Calculated properties

Within HLE17, arsenic replacing selenium (AsSe) (site 4 of 4) in ordered W0.5Mo0.5Se2 [R3m] (on 1 of 16 sublattice sites) is found to have a calculated widest gap near the Fermi level of 0.748 eV and a calculated gap between filled and empty levels of 0.000 eV. When W0.5Mo0.5Se2 (monolayer, P63/mmc) is measured, the optical gap is 1.57 eV (monolayer, 300 K, photoluminescence).
The (0001) facet of TaCo3 [P6_3/mmc] (8.2 Å slab) was studied in HSEsol, where its calculated band gap equals 0.0 eV.
Mo substituting for Ta in TaNi3 [P63/mmc] (1 in 6) was studied in PBEsol, where its density of states within about 0.4 eV of the Fermi level equals 0.606 states/eV per atom.
Nickel replacing platinum (NiPt) in Ca2Pt2In [C2/c] (8.33% Ni doping) was studied in HSE06, where its density of states within about 0.4 eV of the Fermi level equals 0.310 states/eV per atom.
The (100) facet of SmRhO3 [Pnma] (5.7 Å slab) was studied in HSE06, where its net moment equals 1.0 μB per atom.
Within HSE06, the (100) facet of ordered In0.2Ga0.2Al0.6P [Imm2] (3.9 Å slab) is found to have an ionization potential of 6.1 eV.
Within r²SCAN+rVV10, the (110) facet of Ru2PtNiAl4 [P4/mmm] (4.3 Å slab) is found to have a work function of 5.0 eV.
Within SevenNet-0 (machine-learned potential), BeCu2I4 [I-42m] is found to have a lowest optical phonon at the zone centre (negative if imaginary) of 41.26 cm⁻¹.
Silver replacing palladium (AgPd) (next to 2 Mg and 10 Pd) in MgPd5 [R32] (on 1 of 20 sublattice sites) was studied in PBEsol, where its substitution energy equals 0.1 eV.
Pt2AuCu [P6_3/mmc] was studied in PBEsol, where its bulk modulus equals 226 GPa.
IrRhAl4 [C2/m] was studied in r2SCAN, where its volume equals 14 Å³ per atom.
Within r2SCAN, the (010) facet of Cu6Zn5Al [Cmmm] (18.9 Å slab) is found to have a density of states within about 0.2 eV of the Fermi level of 0.258 states/eV per atom.
Si substituting for Ga (site 4 of 7) in Ga7N3P4 [Cm] (1 in 21) was studied in HSE06, where its substitution energy equals -0.2 eV.
Silver replacing zinc (AgZn) in WZn6 [Fm-3m] (on 1 of 24 sublattice sites) was studied in PET-MAD-S 1.6 (machine-learned potential), where its substitution energy equals 0.9 eV.
Within vdW-DF3-opt1, a sheet of ZrSHBr [R3m] (2 layers) (remark: doubtful) is found to have an electron affinity of 6.2 eV.
LaIrZn [P-6m2] was studied in GAM (remark: doubtful: it relaxed to a cell whose proportions differ from the given one's by over 8%), where its volume equals 23 Å³ per atom.